Computed values

According to r2SCAN, Ca3GaN3 (P21/c) has an average volume per atom of 15 Å3/atom. At the r2SCAN+rVV10 level, Cl$_{8}$La$_{6}$Se (R$\bar{3}$, no. 148) shows an average volume per atom of 28 Å3/atom. According to r2SCAN, AmLiO$_{8}$W$_{2}$ (P2/c, no. 13) has an average volume per atom of 13 Å3/atom. At the r2SCAN level, Ga$_{2}$PtZn$_{8}$ (C2/m, no. 12) shows an average volume per atom of 16 Å3/atom. According to r2SCAN, La3Pt8Ge3 (C2/m) has an average volume per atom of 20 Å3/atom. According to r2SCAN, Co$_{3}$Fe$_{5}$ (P2/m, no. 10) has an average volume per atom of 11 Å3/atom. According to r2SCAN, Co$_{3}$CuSb$_{12}$ (R$\bar{3}$, no. 148) has an average volume per atom of 24 Å3/atom. According to r2SCAN, Ho$_{5}$Ir$_{2}$ (C2/c, no. 15) has an average volume per atom of 25 Å3/atom. According to r2SCAN, BaBiO$_{6}$Pu (P$\bar{3}$1c, no. 163) has an average volume per atom of 18 Å3/atom. According to r2SCAN+rVV10, Cl$_{2}$GeY$_{2}$ (R$\bar{3}$m, no. 166) has an average volume per atom of 26 Å3/atom. At the r2SCAN level, BaCaSn6 (P-6m2) shows an average volume per atom of 30 Å3/atom. At the r2SCAN+rVV10 level, Ba$_{6}$Bi$_{2}$NS (Fm$\bar{3}$m, no. 225) shows an average volume per atom of 37 Å3/atom. At the r2SCAN+rVV10 level, Br$_{3}$I$_{4}$SSc$_{3}$ (P3m1, no. 156) shows an average volume per atom of 33 Å3/atom. At the r2SCAN level, BaIn$_{5}$ (Cmmm, no. 65) shows an average volume per atom of 29 Å3/atom. According to r2SCAN, TaTiV$_{4}$ (F$\bar{4}$3m, no. 216) has an average volume per atom of 15 Å3/atom. At the r2SCAN+rVV10 level, CaSe$_{6}$Sr$_{5}$ (C2/m, no. 12) shows an average volume per atom of 30 Å3/atom. At the r2SCAN level, YMgNi2In4 (Amm2) shows an average volume per atom of 20 Å3/atom. According to r2SCAN+U, CrMoO$_{6}$W (P$\bar{3}$1c, no. 163) has an average volume per atom of 11 Å3/atom. According to r2SCAN+U+rVV10, Cl$_{6}$Mo$_{2}$NaO$_{2}$ (C2/m, no. 12) has an average volume per atom of 21 Å3/atom. At the r2SCAN+rVV10 level, Rb2SnTe5 (I4/mcm) shows an average volume per atom of 36 Å3/atom. At the r2SCAN+U level, CsMoO$_{8}$S$_{2}$ (P$\bar{3}$, no. 147) shows an average volume per atom of 16 Å3/atom. At the r2SCAN level, Cu$_{3}$Sn (R$\bar{3}$m, no. 166) shows an average volume per atom of 14 Å3/atom. In experiments on Cu3Sn (Cmcm), the volume is 14.29 Å³/atom (293 K, diffraction). At the r2SCAN level, CaMo$_{2}$O$_{8}$Sr (I$\bar{4}$m2, no. 119) shows an average volume per atom of 16 Å3/atom. At the r2SCAN level, Co$_{3}$Y$_{7}$ (P2$_{1}$, no. 4) shows an average volume per atom of 25 Å3/atom. According to r2SCAN, EuNNi (P4$_{2}$/mmc, no. 131) has an average volume per atom of 16 Å3/atom. According to r2SCAN, IrSiV (F$\bar{4}$3m, no. 216) has an average volume per atom of 16 Å3/atom. According to r2SCAN+rVV10, CeRb$_{3}$Sc$_{3}$Se$_{8}$ (R$\bar{3}$m, no. 166) has an average volume per atom of 29 Å3/atom. At the r2SCAN level, CoSc$_{4}$ (I4$_{1}$/amd, no. 141) shows an average volume per atom of 22 Å3/atom. According to r2SCAN, AlMn$_{4}$Ti (F$\bar{4}$3m, no. 216) has an average volume per atom of 13 Å3/atom. At the r2SCAN+rVV10 level, CsKSe (Pnma, no. 62) shows an average volume per atom of 38 Å3/atom. According to r2SCAN+rVV10, C5H12BaCl2O11P2 (C2/m) has an average volume per atom of 11 Å3/atom. In the lab, it shows a volume of 11.50 Å³/atom (120 K, diffraction). According to r2SCAN, Pt$_{2}$RhY$_{3}$ (Cmmm, no. 65) has an average volume per atom of 21 Å3/atom.